Simulation summary

Cd2SnSe4 [I-42m, #121]; HSE06; calculated largest spacing between adjacent energy levels near the Fermi level: 2.108 eV; calculated gap between the highest occupied and lowest unoccupied levels: 2.108 eV
GaAlSe3, Ge_Ga center in a sheet, 1 in 6; HSE06; calculated largest spacing between adjacent energy levels near the Fermi level: 0.965 eV; calculated gap between the highest occupied and lowest unoccupied levels: 0.888 eV; cell spin magnetic moment: 1 μB; maximum atom-resolved spin moment: 0.216 μB
Ga4Al19InP12Sb12 [Cm, #8]; LDA; calculated largest spacing between adjacent energy levels near the Fermi level: 0.461 eV; calculated gap between the highest occupied and lowest unoccupied levels: 0.461 eV
monoclinic TiS2I2 [C2/m], neutral titanium-on-iodine antisite defect, 30-atom supercell; vdW-DF-cx; calculated largest spacing between adjacent energy levels near the Fermi level: 0.250 eV; calculated gap between the highest occupied and lowest unoccupied levels: 0.250 eV
Ga5Al3P5As3 [P1, #1], Si_Al center (next to 1 As, 1 Ga and 2 P), 1 in 6; PBEsol+D3(BJ); calculated largest spacing between adjacent energy levels near the Fermi level: 0.338 eV; calculated gap between the highest occupied and lowest unoccupied levels: 0.000 eV
Al16P10SiAs5 [P1], close pair; HSE06 (remark: doubtful); calculated largest spacing between adjacent energy levels near the Fermi level: 1.262 eV
Sr-hardystonite (Sr2ZnSi2O7); vdW-DF3-opt2; calculated largest spacing between adjacent energy levels near the Fermi level: 3.936 eV; calculated gap between the highest occupied and lowest unoccupied levels: 3.936 eV
Mg2Zn2Se3Te [Cm, #8]; HSEsol; calculated largest spacing between adjacent energy levels near the Fermi level: 2.305 eV; calculated gap between the highest occupied and lowest unoccupied levels: 2.305 eV
Mg3Cd2HgS6 [P3m1, #156], Au_Hg center, 1 in 4; HSE06 (remark: doubtful); calculated largest spacing between adjacent energy levels near the Fermi level: 1.553 eV; cell spin magnetic moment: 0.000 μB; maximum atom-resolved spin moment: 0.000 μB
OsSi2 [Cmce, #64]; DD-RSH-CAM; calculated largest spacing between adjacent energy levels near the Fermi level: 1.130 eV; calculated gap between the highest occupied and lowest unoccupied levels: 1.130 eV [measured: band gap 1.4 eV (β-FeSi2 type, orthorhombic, 300 K, indirect)]
In2Al3PAs4 [I-4m2, #119], Sb_As center (site 1 of 2), 1 in 12; r2SCAN; calculated largest spacing between adjacent energy levels near the Fermi level: 1.345 eV; calculated gap between the highest occupied and lowest unoccupied levels: 1.345 eV
La2ZnTiO6 [P21/c, #14], Hf_La center, 1 in 8; HSE06; calculated largest spacing between adjacent energy levels near the Fermi level: 2.907 eV; calculated gap between the highest occupied and lowest unoccupied levels: 1.786 eV; cell spin magnetic moment: 1 μB; maximum atom-resolved spin moment: 0.702 μB [measured: undoped La2ZnTiO6 (P21/c): band gap 3.9 eV (powder, diffuse reflectance)]
B-type Y2O3, Ba_Y center (site 2 of 3), 1 in 12; PBEsol0; calculated largest spacing between adjacent energy levels near the Fermi level: 3.362 eV; calculated gap between the highest occupied and lowest unoccupied levels: 2.768 eV; cell spin magnetic moment: 1 μB; maximum atom-resolved spin moment: 0.504 μB [measured: undoped Y2O3 (cubic bixbyite, Ia-3): optical gap 5.71 eV (powder, diffuse reflectance)]
4H-SiC [P63mc, #186], As_C center (site 2 of 2), 1 in 36; LDA; calculated largest spacing between adjacent energy levels near the Fermi level: 1.942 eV; calculated gap between the highest occupied and lowest unoccupied levels: 0.000 eV [measured: undoped SiC (4H, P63mc): band gap 3.3 eV (approximate)]
β-TeO3, Se_Te center, 1 in 8; GW (G₀W₀@r2SCAN); calculated largest spacing between adjacent energy levels near the Fermi level: 2.972 eV; calculated gap between the highest occupied and lowest unoccupied levels: 2.972 eV [measured: undoped TeO3 (VF3-type rhombohedral (phase I, beta-TeO3), R-3c): band gap 3.25 eV (powder)]
Rb2KVOF5 [I4mm, #107], Ba_Rb center, 1 in 6; BLYP; calculated largest spacing between adjacent energy levels near the Fermi level: 2.703 eV; calculated gap between the highest occupied and lowest unoccupied levels: 0.000 eV